With r²SCAN, we obtain for thorium monosulfide (P6<sub>3</sub>/mmc) an E<sub>form</sub> of -1.99 eV/atom. Experimentally, ThS (Fm-3m) has a formation enthalpy of -395.4 kJ/mol (298.15 K).

Calculations on Pb<sub>3</sub>SnPo<sub>4</sub> (Pm-3m) with r²SCAN yield a volumetric mass density of 8.98 g cm⁻³, a formation energy with respect to competing phases of 5 meV atom⁻¹, an atomization energy per atom of 2.84 eV/atom and a density of states at the Fermi level of 0.00 per eV per atom.

With r²SCAN, we obtain for HfBeAs (P6<sub>3</sub>/mmc) a calculated band gap of 0.00 eV.

With r²SCAN, we obtain for Li<sub>3</sub>Pd<sub>2</sub>Au (P-3m1) a volume per atom of 14.4 Å³ per atom.

Calculations on NaNbBr<sub>2</sub>Cl<sub>6</sub> (P-1) with optB86b-vdW yield a volume per atom of 28.6 Å³ per atom.

With r2SCAN+rVV10, we obtain for BaSnP<sub>2</sub>S<sub>6</sub> (Pc) a volume per atom of 24.7 Å³ per atom.

With r²SCAN, we obtain for Sr<sub>3</sub>Hg<sub>2</sub> (P4/mbm) an E<sub>form</sub> of -0.48 eV/atom.

With r²SCAN, we obtain for ThPd<sub>2</sub>Ge<sub>2</sub> (P4/nmm) a volume per atom of 19.0 Å³ per atom.

With r²SCAN, we obtain for TaSi<sub>2</sub>P<sub>2</sub> (R3m) (remark: the magnetic order is undecided) a max. atomic moment of 0.39 μB, a J<sub>s</sub> of 0.00 T, an absolute spin polarisation at the Fermi level of 0.0 % and an energy of the lowest non-ferromagnetic order relative to the ferromagnetic state of -2.2 meV per magnetic atom.

Calculations on Na<sub>3</sub>Ca<sub>2</sub>SbO<sub>6</sub> (C2/m) with r²SCAN yield a magnetic moment of 0.00 μ_B/atom.

With r2SCAN+rVV10, we obtain for KLiBe<sub>2</sub>F<sub>6</sub> (I-42d) an E<sub>form</sub> of -3.40 eV/atom.

With r²SCAN, we obtain for Hg2SnCl6 (C2/m) a magnetic moment of 0.00 μ_B/atom.

With r2SCAN+rVV10, we obtain for Li<sub>2</sub>MgI<sub>4</sub> (I-42m) a volume per atom of 35.5 Å³ per atom.

With r²SCAN, we obtain for CZTS (I-4) an E<sub>form</sub> of -0.58 eV/atom. Measurements on Cu2ZnSnS4 (I-4) find a formation enthalpy of -468 kJ/mol (at 298 K, by reaction calorimetry from simple sulphides).

Calculations on Cu<sub>2</sub>ZnO<sub>4</sub> (I4<sub>1</sub>/amd) with r²SCAN yield an E<sub>form</sub> of -0.90 eV/atom.

With BEEF-vdW, we obtain for lithium strontium orthosilicate (P3<sub>1</sub>21) a volumetric mass density of 3.43 g cm⁻³.